First-principles data

DFT-PBEsol predicts that the neutral O vacancy in reidite (zirconium(IV) silicate) (I4_1/a) (supercell of 24 atoms) has a calculated widest gap near the Fermi level of 2.242 eV and a calculated gap between filled and empty levels of 2.242 eV. In experiments on undoped ZrSiO4 (body-centred tetragonal, I41/amd), the band gap is 6.5 eV (approximate).
SevenNet-l3i5 (machine-learned potential) predicts that TiSiO4 (titanium orthosilicate) (Pmn2_1) has a lowest optical phonon at the zone centre (negative if imaginary) of 129.2 cm⁻¹.
vdW-DF-C09 gives Mn-site Ga in wolframite-type manganese(II) molybdate (1 in every 4 substituted) (remark: not the ground state) a net spin moment of the cell of 14 μB and a largest spin moment on one atom of 4.069 μB.
rVV10 predicts that a sheet of SnCuO2 (P4mm) (1 layer) (remark: doubtful) has a density of states at the Fermi level of 0.247 states/eV per atom.
PBE+D4 predicts that a neutral Cu interstitial in Ga5AlN6 (Cm) (36-atom cell, from the pure elements) (remark: doubtful: it includes the strain energy of another functional's geometry) has a defect formation energy of 5.46 eV.
r2SCAN+SOC gives the (11-20) surface plane of WC-type tantalum(IV) carbide (P-6m2) (film 9.1 angstroms in thickness) a density of states within about 0.2 eV of the Fermi level of 0.471 states/eV per atom.
DFT-PBE predicts that ordered InP0.5Sb0.5 (Pmn2_1) has a volume of 31.1 Å³/atom.
DFT-PBE predicts that a freestanding sheet of HfO2 (hafnium dioxide) has a lattice constant a of 3.254 Å and a height between the outermost atoms of 1.944 Å.
DFT-PBEsol predicts that the (10-11) surface plane of ThAg2 (P6/mmm) (film 10.3 angstroms in thickness) has a density of states within about 0.2 eV of the Fermi level of 0.835 states/eV per atom.
LDA (VWN) gives a freestanding sheet of CdI2-type hafnium(IV) selenide (3L) a calculated smallest direct gap of 1.260 eV. When bulk HfSe2 (1T, P-3m1) is measured, the smallest direct gap is 2.02 eV (reflectivity).
DFT-PBE gives the (100) surface plane of Sn2GeSiO8 (Cmm2) (film 9.6 angstroms in thickness) an ionization energy of 6.98 eV.
DFT-PBEsol predicts that O substituting for F in PbFCl (Pmmn) (under -2% of biaxial strain in the (100) plane, 1 in 8) has a lattice constant a of 3.987 Å, a lattice constant b of 4.139 Å, a lattice constant c of 7.050 Å, a mean distance from the doped site to its 4 nearest neighbours of 2.393 Å and a change in volume per atom of -0.426 %.
DFT-HSE06 predicts that Mn-site Ni in Mg3MnO4 (C2/m) (1 in every 6 substituted) has a net spin moment of the cell of 3 μB and a largest spin moment on one atom of 4.209 μB.
DFT-r2SCAN predicts that the (110) surface plane of VTaC2 (P4/mmm) (film 10.9 angstroms in thickness) has a density of states within about 0.2 eV of the Fermi level of 0.530 states/eV per atom.
HSE06@PBE predicts that the (001) surface plane of NaBiF6 (sodium hexafluorobismuthate) (Fm-3m) (film 8.6 angstroms in thickness) has a calculated smallest direct gap of 5.412 eV.
rev-vdW-DF2 gives a sheet of WS2 (P63/mmc) (1 layer) a calculated band gap of 1.94 eV. When WS2 (monolayer, P63/mmc) is measured, the optical gap is 2.01 eV (monolayer, 295 K, photoluminescence).
DFT-PBEsol predicts that ordered Mg0.5Cd0.5F2 (Cmmm) (+1.5% biaxial strain in the (010) plane, {110} in the parent tetragonal cell) has a lattice constant a of 6.937 Å, a lattice constant b of 7.060 Å and a lattice constant c of 3.290 Å.
r2SCAN+D3(BJ) predicts that neutral Cu on the In site in AgCuIn4 (I422) (24-atom cell, chemical potentials of the pure elements) has a defect formation energy of 0.82 eV.
LAK gives ordered W0.5Mo0.5O3 (Imma) (remark: doubtful: it includes the strain energy of another functional's geometry) an energy of formation of -2.27 eV/atom.
DFT-PBEsol gives Pt-site Hf in a sheet of PtSe2 (platinum(IV) selenide) (1 in every 12 substituted) a substitution energy of -2.20 eV.
DFT (LDA) predicts that Sn-site Sc in ordered Sn0.25Si0.75C (P3m1) (at a (0001) biaxial strain of +1.5% (ordered structure's axes), site fraction 1/4) (remark: doubtful: it includes the strain energy of another functional's geometry) has a substitution energy of -0.57 eV.
MACE-MPA-0+D3(BJ) (machine-learned potential) predicts that the neutral Se vacancy (site 1 of 3) in ordered InSe0.75S0.25 (P3m1) (32-atom cell, chemical potentials of the pure elements) has a defect formation energy of 2.40 eV.
DFT-PBE gives SnGe2Se2Te (P3m1) a volume of 26.6 Å³/atom.
PW91 predicts that N-site Se in Ta2N (tantalum heminitride) (P-3m1) (1 in every 9 substituted) (remark: doubtful: it includes the strain energy of another functional's geometry) has a substitution energy of 5.36 eV.